DFT results

* PbCaAg2Br6 (R3): MACE-MPA-0 (machine-learned potential) cell volume per atom 31.9 Å³/atom
* In3N2P (I-4m2): vdW-DF-cx cell volume per atom 18.5 Å³/atom
* GaMg3La4 (R-3m), at 2 GPa: PET-OMAD-S (machine-learned potential) cell volume per atom 27.2 Å³/atom
* Ga2RhMg3 (Immm): MACE-MPA-0 (machine-learned potential) (remark: doubtful: it relaxed to a cell whose proportions differ from the given one's by over 8%) cell volume per atom 18.3 Å³/atom
* ordered HgGe0.5Si0.5As2 (I-4), +2% uniaxial strain along [001]: PET-OMat-S (machine-learned potential) cell volume per atom 26.0 Å³/atom
* PtSSe (C2/m), +2.4% biaxial strain in the (100) plane: HSE06+D3(BJ) cell volume per atom 20.5 Å³/atom
* NbCuO3 (C2/m), -3% biaxial strain in the (100) plane: PET-MAD-S 1.6 (machine-learned potential) cell volume per atom 13.0 Å³/atom; vs experimental value: unstrained NbCuO3 (C2/m): volume 13.54 Å³/atom (diffraction)
* Pb2Sn4TeSe5 (C2): PET-OMAD-S (machine-learned potential) cell volume per atom 27.8 Å³/atom
* Sc2S3 (R-3c), +0.8% biaxial strain in the (11-20) plane: MACE-MPA-0 (machine-learned potential) cell volume per atom 21.4 Å³/atom
* ordered Na2AgP0.5Sb0.5 (Amm2): PBEsol cell volume per atom 23.5 Å³/atom
* Ru2PbO6 (P-31m): PBEsol cell volume per atom 13.2 Å³/atom
* NaCl-type InTe: HSE06 cell volume per atom 30.1 Å³/atom; vs experimental value: volume 29.22 Å³/atom (diffraction)
* Y2AlAg (Fm-3m): HSE06 cell volume per atom 24.3 Å³/atom
* InB5P6 (R3): PBEsol cell volume per atom 13.4 Å³/atom
* SnZrHfC (P6_3mc): SOGGA cell volume per atom 17.1 Å³/atom
* GaMg2Si (Amm2), -1.5% uniaxial strain along [100]: PBEsol cell volume per atom 18.9 Å³/atom
* AlCd2 (Cmmm): PET-OMAD-S (machine-learned potential) cell volume per atom 19.8 Å³/atom
* ordered Mg0.75Zn0.25Se0.75Te0.25 (Cm): r2SCAN cell volume per atom 27.1 Å³/atom
* CdSiPBi (I2_12_12_1), -1.2% uniaxial strain along [010]: AM05 cell volume per atom 26.3 Å³/atom
* Na2GeMoN4 (I-4): PBEsol cell volume per atom 14.2 Å³/atom
* SnIn2S (I-42d): HSE06 cell volume per atom 31.0 Å³/atom
* Ba4SbBiO (I4mm): PBEsol cell volume per atom 35.8 Å³/atom
* Sn4TiS4Se6 (P3m1): SevenNet-l3i5+D3(BJ) (machine-learned potential) cell volume per atom 23.6 Å³/atom
* ThAg2Br6 (P-31m): HSE06+D3(BJ) cell volume per atom 29.4 Å³/atom
* AuCaAs (P-6m2), +4.5% uniaxial strain along [1-100]: r2SCAN cell volume per atom 23.1 Å³/atom
* Al2PdCuSc2 (C2/m): PBEsol cell volume per atom 16.4 Å³/atom
* Mg2Zn4Se5Te (P3m1): r2SCAN+SOC cell volume per atom 24.9 Å³/atom
* ScSn2SbS5 (R3m): r2SCAN+rVV10 cell volume per atom 25.0 Å³/atom
* Pt6TiSi4 (P-6m2): PET-OMat-S (machine-learned potential) cell volume per atom 15.3 Å³/atom
* Fe2V (I4/mmm): revTPSS (remark: doubtful) cell volume per atom 11.6 Å³/atom
* ordered Cd0.2Zn0.8Se0.4Te0.6 (R3m): rMS-RPBEl cell volume per atom 28.0 Å³/atom
* CoAuCu (P3m1), +1% biaxial strain in the (11-20) plane: r2SCAN+rVV10 cell volume per atom 13.7 Å³/atom